First-principles data

Task: estimate the Boltzmann equation in r2SCAN result for LiAlTe2 (I-42d).
Answer: off-diagonal fraction κOD/κL at 300 K (BTE, r2SCAN) 1.00 %, ratio of the largest to the smallest principal lattice thermal conductivity at 300 K calculated with r2SCAN 1.35, minimum over directions of the r2SCAN lattice thermal conductivity (LTC) at 300 K 6.39 W m⁻¹ K⁻¹, mean fractional phonon linewidth ⟨Γ/ω⟩ at T = 300 K from r²SCAN 1.1 % and κl,avg (300 K, phonon BTE, r2SCAN) 7.14 W m⁻¹ K⁻¹

Q: What does Boltzmann equation in r2SCAN give for Gd₄Mo₄O₁₁ (No. 55)?
A: The off-diagonal fraction κOD/κL at 300 K (BTE, r2SCAN) is 6.49 % and the mean fractional phonon linewidth ⟨Γ/ω⟩ at T = 300 K from r²SCAN is 0.9 %.

Q: What does Boltzmann equation in r2SCAN+rVV10 give for HfTe₄ (No. 124)?
A: The off-diagonal fraction κOD/κL at 300 K (BTE, r2SCAN) is 2.00 % and the average relative linewidth ⟨Γ/ω⟩ at 300 K from the r2SCAN phonon Boltzmann equation is 1.10 %.

Q: What does Boltzmann equation in r2SCAN+rVV10 give for tetradymite-type Sb₂Te₂Se?
A: The off-diagonal fraction κOD/κL at 300 K (BTE, r2SCAN) is 8.00 %, the κph anisotropy ratio (max/min, 300 K, r2SCAN-BTE) is 3.73, the vdW-corrected r2SCAN phonon thermal conductivity κph in the direction of poorest heat conduction at 300 K is 0.68 W m⁻¹ K⁻¹, the mean relative phonon linewidth at 300 K (dispersion-corrected r2SCAN) is 3.4 % and the κl,avg (300 K, phonon BTE, r2SCAN) is 1.92 W m⁻¹ K⁻¹.

Task: estimate the Boltzmann equation in r2SCAN+rVV10 result for wurtz-stannite AgCd₂GaS₄.
Answer: off-diagonal fraction κOD/κL at 300 K (BTE, r2SCAN) 6.03 %, κph anisotropy ratio (max/min, 300 K, r2SCAN-BTE) 1.17, smallest principal value of the lattice thermal conductivity tensor at 300 K from the Boltzmann transport equation with r²SCAN 1.62 W m⁻¹ K⁻¹, mean relative phonon linewidth at 300 K (dispersion-corrected r2SCAN) 2.2 % and κl,avg (300 K, phonon BTE, r2SCAN) 1.77 W m⁻¹ K⁻¹

Task: estimate the Boltzmann equation in r2SCAN result for Rb2Zn5As4 (Cmcm).
Answer: off-diagonal fraction κOD/κL at 300 K (BTE, r2SCAN) 18.98 %, κph anisotropy ratio (max/min, 300 K, r2SCAN-BTE) 1.50, minimum over directions of the r2SCAN lattice thermal conductivity (LTC) at 300 K 1.10 W m⁻¹ K⁻¹, average relative linewidth ⟨Γ/ω⟩ at 300 K from the r2SCAN phonon Boltzmann equation 4.83 % and κl,avg (300 K, phonon BTE, r2SCAN) 1.45 W m⁻¹ K⁻¹

Task: estimate the Boltzmann equation in r2SCAN result for Ba2CaTeO6 (Fm-3m).
Answer: off-diagonal fraction κOD/κL at 300 K (BTE, r2SCAN) 6.41 %, κph anisotropy ratio (max/min, 300 K, r2SCAN-BTE) 1.00, smallest principal value of the lattice thermal conductivity tensor at 300 K from the Boltzmann transport equation with r²SCAN 3.29 W m⁻¹ K⁻¹, average relative linewidth ⟨Γ/ω⟩ at 300 K from the r2SCAN phonon Boltzmann equation 2.68 % and average κL (r2SCAN, 300 K) 3.3 W m⁻¹ K⁻¹

Q: What does Boltzmann equation in r2SCAN give for LaNd₃Ga₄O₁₂ (No. 6)?
A: The off-diagonal fraction κOD/κL at 300 K (BTE, r2SCAN) is 10.92 %, the κph anisotropy ratio (max/min, 300 K, r2SCAN-BTE) is 1.29, the minimum over directions of the r2SCAN lattice thermal conductivity (LTC) at 300 K is 4.89 W m⁻¹ K⁻¹, the average relative linewidth ⟨Γ/ω⟩ at 300 K from the r2SCAN phonon Boltzmann equation is 2.77 % and the κl,avg (300 K, phonon BTE, r2SCAN) is 5.63 W m⁻¹ K⁻¹.

Task: estimate the Boltzmann equation in r2SCAN+rVV10 result for SrMgCl₄ (No. 88).
Answer: off-diagonal fraction κOD/κL at 300 K (BTE, r2SCAN) 22.00 %, lattice thermal conductivity anisotropy κ_max/κ_min at 300 K (dispersion-corrected r2SCAN) 1.13, vdW-corrected r2SCAN phonon thermal conductivity κph in the direction of poorest heat conduction at 300 K 1.14 W m⁻¹ K⁻¹, mean relative phonon linewidth at 300 K (dispersion-corrected r2SCAN) 4.3 % and κl,avg (300 K, phonon BTE, r2SCAN) 1.23 W m⁻¹ K⁻¹

Q: What does Boltzmann equation in r2SCAN give for chalcopyrite copper gallium sulfide?
A: The off-diagonal fraction κOD/κL at 300 K (BTE, r2SCAN) is 1.52 %, the κph anisotropy ratio (max/min, 300 K, r2SCAN-BTE) is 1.13, the smallest principal value of the lattice thermal conductivity tensor at 300 K from the Boltzmann transport equation with r²SCAN is 10.58 W m⁻¹ K⁻¹, the average relative linewidth ⟨Γ/ω⟩ at 300 K from the r2SCAN phonon Boltzmann equation is 2.78 % and the κl,avg (300 K, phonon BTE, r2SCAN) is 11.05 W m⁻¹ K⁻¹.
As measured, it has a thermal conductivity of 9.3 W/(m K) (295 K).

Task: estimate the Boltzmann equation in r2SCAN result for CdAlSbTe (No. 160).
Answer: off-diagonal fraction κOD/κL at 300 K (BTE, r2SCAN) 1.00 %, κph anisotropy ratio (max/min, 300 K, r2SCAN-BTE) 1.39, smallest principal value of the lattice thermal conductivity tensor at 300 K from the Boltzmann transport equation with r²SCAN 7.01 W m⁻¹ K⁻¹, average relative linewidth ⟨Γ/ω⟩ at 300 K from the r2SCAN phonon Boltzmann equation 0.90 % and κl,avg (300 K, phonon BTE, r2SCAN) 8.84 W m⁻¹ K⁻¹

Task: estimate the Boltzmann equation in r2SCAN result for magnesium chromate (No. 63).
Answer: off-diagonal fraction κOD/κL at 300 K (BTE, r2SCAN) 3.34 %, κph anisotropy ratio (max/min, 300 K, r2SCAN-BTE) 1.82, smallest principal value of the lattice thermal conductivity tensor at 300 K from the Boltzmann transport equation with r²SCAN 7.32 W m⁻¹ K⁻¹, average relative linewidth ⟨Γ/ω⟩ at 300 K from the r2SCAN phonon Boltzmann equation 1.51 % and average κL (r2SCAN, 300 K) 9.6 W m⁻¹ K⁻¹